Calculated properties

Crystal & Space group & System & lab value & Functional & Remark & Atomic volume [Å3/atom] \\
\hline
Lu2Cu2SrPbS6 & Amm2 & +1.5% uniaxial strain along [100] & - & MACE-MPA-0 (machine-learned potential) & - & 21.3 \\
barium lead titanium oxide (BaPbTi$_{2}$O$_{6}$) & Amm2 & [010] axis strained uniaxially by +1.6% & - & BLYP & - & 14.3 \\
silver aluminum bismuth selenide (AgAl$_{3}$Bi$_{2}$Se$_{2}$) & P$\bar{4}$m2 & - & - & DFT-PBEsol & - & 27.9 \\
intermetallic RuIr$_{6}$Ni & P4/mmm & - & - & SevenNet-0 (machine-learned potential) & - & 14.1 \\
intermetallic Ni$_{3}$Cd & Pmm2 & - & - & PET-OMat-S (machine-learned potential) & - & 13.1 \\
ZrAs$_{2}$O$_{6}$F$_{2}$ & P$\bar{3}$m1 & [0001] axis strained uniaxially by +1.2% & - & r²SCAN+D3(BJ) & doubtful: it relaxed to a cell whose proportions differ from the given one's by over 8% & 14.7 \\
BaInCuTe$_{2}$Se & Cmc2$_{1}$ & - & - & DFT-PBEsol & - & 27.8 \\
indium tungsten nitride (InWN$_{3}$) & Pmc2$_{1}$ & - & - & PET-OMAD-S (machine-learned potential) & - & 12.4 \\
hafnium tin niobium sulfide (HfSn$_{2}$NbS$_{8}$) & C2/m & - & - & rMS-RPBEl & - & 24.3 \\
MgAu5Sn & P4/mmm & - & - & PET-OMat-S (machine-learned potential) & - & 20.0 \\
Ti4MoGeSi2 & Imm2 & -1.2% biaxial strain in the (001) plane & - & hybrid DFT (HSE06) & - & 14.8 \\
C2H12B2N2 & P21/c & at 6 GPa & C2H12B2N2 (P21/c) at ambient pressure: volume = 7.55 Å³/atom (100 K, diffraction) & DFT (LDA) & - & 5.5 \\